Calculated properties

PET-OMat-S (machine-learned potential) run on Hg2MgZn3S6 (Pm) finished: volume per atom = 22.8 Å3/atom
r2SCAN run on AmO2 (Fm-3m), +2.25% biaxial strain parallel to (001) finished: lowest zone-center optical phonon frequency (negative if imaginary) = 318.4 cm^-1
LDA run on In2HfBr5I (I4mm) finished: electron band mass = 0.97 m_0
PET-OMat-S (machine-learned potential) run on CuCo2Sn2 (Pmma), -0.8% biaxial strain in the (100) plane finished: total energy per atom referenced to zero strain = 1.585 meV/atom, mean in-plane normal stress in the tension-positive convention = -2.050 GPa
LDA run on KWOsO6 (P312) finished: maximum spin magnetic moment on a single atom = 1.252 μB
PBEsol run on HfTiVTa2C5 (Pm), +0.8% biaxial strain parallel to (001) finished: volume per atom = 10.7 Å3/atom
LDA run on MnRhNiIn (Pmmm) finished: formation enthalpy = -0.07 eV per atom
PET-MAD-S 1.6 (machine-learned potential) run on Mg2TiSiN4 (Pmn21), +0.5% biaxial strain in the (001) plane finished: volume per atom = 11.6 Å3/atom
PBEsol run on Ca4NiO6 (R-3c) finished: lowest zone-center optical phonon frequency (negative if imaginary) = 118.5 cm^-1
r2SCAN+rVV10 run on LaNi (Cmcm), +2% biaxial strain parallel to (001) finished: volume per atom = 22.5 Å3/atom
EAM (force field) run on Pt10FeNi (P2/m) (remark: not the ground state) finished: volume per atom = 14.5 Å3/atom
r2SCAN run on Fe2AlS2 (I4/mmm), cell parameters taken from Fe2TlS2 finished: nearest-neighbor distance averaged over all atoms = 2.400 Å, average distance from the Al site to its 20 nearest neighbors = 3.557 Å
PBEsol run on CeZnCd (P6_3/mmc) finished: DOS near EF (about ±0.2 eV) = 2.329 states/eV per atom, DOS spin polarization near EF = 59.94 %, maximum spin magnetic moment on a single atom = 0.714 μB
LDA run on CdSnP2 chalcopyrite, applied [110]–[001] shear of +1.8% finished: calculated band gap Eg = 0.17 eV; vs measured: unstrained CdSnP2 (I-42d): band gap = 1.23 eV (77 K, direct, A transition, photoluminescence)
HSE12 run on La6In2GaGe (F222) finished: DOS near EF (about ±0.2 eV) = 0.489 states/eV per atom
r2SCAN run on CuO (R3m), +0.8% biaxial strain parallel to (0001) finished: volume per atom = 11.2 Å3/atom; vs measured: unstrained CuO (C2/c): volume = 10.11 Å³/atom (diffraction)
BEEF-vdW run on NpSi3 (P4/mmm) finished: DOS near EF (about ±0.4 eV) = 1.138 states/eV per atom, maximum spin magnetic moment on a single atom = 3.027 μB
PBEsol run on V2Cr3 (I4/mmm) finished: DOS near EF (about ±0.2 eV) = 0.636 states/eV per atom
HSE06 run on Rh4Sb4SeS3 (R3), +3% biaxial (0001) strain at constant perpendicular cell length finished: calculated Eg (direct) = 1.730 eV, hole eff. mass (directional harmonic avg.) = 0.352 m_0, total energy per atom referenced to zero strain = 30.28 meV/atom, mean in-plane normal stress in the tension-positive convention = 8.296 GPa
r2SCAN run on D1a WNi4 finished: unit cell dimension a = 5.688 Å, cell length c = 3.518 Å, crystallographic density Dx = 12.21 g/cm3, nearest-neighbor distance averaged over all atoms = 2.510 Å, smallest first-neighbour distance of tungsten = 2.520 Å, longest W bond length in the first coordination shell = 2.544 Å; vs measured: a = 5.73 Å (tI10)
r2SCAN run on C4H5N3O5 (P-1) (remark: doubtful) finished: hole eff. mass (directional harmonic avg.) = 3.467 m_0
PBEsol run on Lu4AlSiNO8 (P2_1/c) finished: lowest zone-center optical phonon frequency (negative if imaginary) = 50.38 cm^-1
HSE06+D3(BJ) run on C16H6F4N2O2 (P21/c) (remark: without LO-TO splitting) finished: maximum zone-center phonon frequency (no LO-TO splitting) = 3528 cm^-1
GAM run on Mg4La4Zn3CdIn4 (P-43m) finished: calculated band gap Eg = 0.00 eV